When In$_5$NP$_3$As [Imm2] is calculated with r²SCAN, the calculated band gap is 0.2 eV.

We ran r²SCAN on Mo3WN2 [Pmm2] (-1% uniaxial strain along [001]) and found that its lattice parameter along the a axis is 2.887 Å, its lattice parameter b is 4.198 Å, its unit-cell parameter c is 5.904 Å, its mass density is 11.60 g cm⁻³, its average nearest-neighbor distance is 2.118 Å and its minimum first-shell distance around N is 2.114 Å.

When Zn$_2$OS [Pmmn] is calculated with mBEEF, the conduction-band effective mass is 0.20 m0.

We ran HSE on Sn2Ge3C [P3m1] and found that its formation enthalpy is 0.5 eV per atom.

When Y$_4$AsP$_2$Se [P2/m] (+1.5% biaxial strain in the (001) plane) is calculated with r²SCAN (remark: without LO-TO splitting), the ω$_{max}$(Γ) is 298 cm⁻¹.

We ran r²SCAN on HfNb$_3$Zn$_4$ [I4/mmm] and found that its mass density is 9.156 g cm⁻³, its average nearest-neighbor distance is 2.832 Å, its lattice parameter along the a axis is 5.750 Å, its unit-cell parameter c is 7.885 Å and its ⟨d$_{NN}$⟩ (Nb site, 12-fold coordination) is 2.846 Å.

We ran r²SCAN on Cd$_4$ZnS$_4$Se [R3m] (+1.2% biaxial strain in the (0001) plane) (remark: without LO-TO splitting) and found that its ω$_{max}$(Γ) is 316 cm⁻¹.

When Y$_6$Al$_2$O [Fm-3m] is calculated with GGA-PBEsol, the calculated band gap is 0.0 eV.

We ran TM on Ti5TaIr2 [P-4m2] and found that its formation enthalpy is -0.5 eV per atom.

We ran HSE on Ge3Si7 [R3m] (-0.75% biaxial strain in the (0001) plane) and found that its lattice parameter along the a axis is 3.865 Å, its unit-cell parameter c is 47.81 Å, its mass density is 3.338 g cm⁻³, its average nearest-neighbor distance is 2.361 Å, its minimum first-shell distance around Si is 2.346 Å and its d$_{max}$ from Si to its first coordination shell is 2.405 Å.

When AgAl$_4$ [I4/m] is calculated with GGA-PBEsol, the calculated band gap is 0.0 eV.

We ran rVV10 on Hf$_2$CAs [R3m] and found that its density of states within about 0.2 eV of the Fermi energy is 0.613 states/eV per atom and its avg. Fermi velocity v$_F$ is 3.885 10⁵ m/s.

We ran HSE on SrYAg2 [P4/mmm] and found that its calculated band gap is 0.0 eV.

When Au2HgSnTe4 [I-42m] is calculated with PET-MAD-S 1.6 (machine-learned potential), the cell volume per atom is 33 Å³/atom.

We ran RS-DDH on ZrO2 [C2/m] and found that its calculated minimum vertical band gap is 7.082 eV. When ZrO2 (monoclinic, P21/c) is measured, the smallest direct gap is 5.3 eV (electron energy loss spectroscopy).

We ran v2-sregTM on Be$_3$Zn$_3$S$_2$Se$_4$ [Cm] and found that its calculated minimum vertical band gap is 2.721 eV.

We ran r²SCAN on HfWZr$_2$C$_4$ [Pmmm] (on the lattice of HfWTi2C4) and found that its average nearest-neighbor distance is 2.188 Å and its ⟨d$_{NN}$⟩ (Zr site, 6-fold coordination) is 2.206 Å.

We ran r2SCAN+SOC on Ba$_3$SrSn$_2$S$_8$ [C2] and found that its calculated band gap is 3.0 eV.

We ran GGA-PBEsol on NaLa$_2$FeO$_6$ [R-3] and found that its cell volume per atom is 12 Å³/atom.

When V$_2$MoAl [Ama2] is calculated with GGA-PBEsol, the bulk modulus B is 193 GPa.

When ScZrZn$_2$ [Fm-3m] is calculated with DFT-LDA, the calculated band gap is 0.0 eV.

We ran r²SCAN on Sn$_3$Si$_2$C$_3$ [Fmm2] and found that its lowest optical-branch frequency at the BZ center (negative for an imaginary mode) is -101.3 cm⁻¹.

When YPt$_2$Cu [P4/mmm] (on the lattice of YPt2Pd) is calculated with r²SCAN, the resistivity–mean free path product in the basal plane is 23.49 10⁻¹⁶ Ω m² and the ρλ figure of merit for c-axis transport is 21.47 10⁻¹⁶ Ω m².

When Ti$_4$C$_3$Si [Pmm2] is calculated with SevenNet-l3i5 (machine-learned potential) (remark: doubtful: it relaxed to a cell whose proportions differ from the given one's by over 8%), the formation enthalpy is -0.3 eV per atom.

When Hf$_2$TiS$_5$Se [Cm] (+4.5% uniaxial strain along [100]) is calculated with PET-OMAD-S+D3(BJ) (machine-learned potential), the lowest optical-branch frequency at the BZ center (negative for an imaginary mode) is 57.16 cm⁻¹.

We ran PET-MAD-S 1.6 (machine-learned potential) on pyrite FeS$_2$ (at 5 GPa) and found that its average lattice thermal conductivity at 300 K is 42.24 W/m-K and its average κ$_L$ at 300 K (isotopically pure) is 44.74 W/m-K. In experiments on FeS2 (Pa-3) at ambient pressure, the thermal conductivity is 47.8 W/(m K) (single crystal, 295 K).

When γ''-NbNi$_3$ (+1% uniaxial strain along [001]) is calculated with HSE (remark: without LO-TO splitting), the ω$_{max}$(Γ) is 254 cm⁻¹.

When Zr$_2$MoAg [P4/mmm] is calculated with r²SCAN, the electrical resistivity at 300 K is 29 uOhm cm.

When SrCaAuBi [F-43m] is calculated with HSE, the calculated minimum vertical band gap is 0.418 eV.

We ran MACE-MPA-0 (machine-learned potential) on Hf$_2$Zn$_3$Ga [Pmm2] and found that its formation enthalpy is -0.3 eV per atom.

We ran HSE on Y$_2$AgGe [Amm2] and found that its lowest optical-branch frequency at the BZ center (negative for an imaginary mode) is 89.23 cm⁻¹.

We ran rev-vdW-DF2 on rutile IrO$_2$ (-2.4% biaxial strain in the (110) plane) and found that its density of states within about 0.2 eV of the Fermi energy is 0.461 states/eV per atom.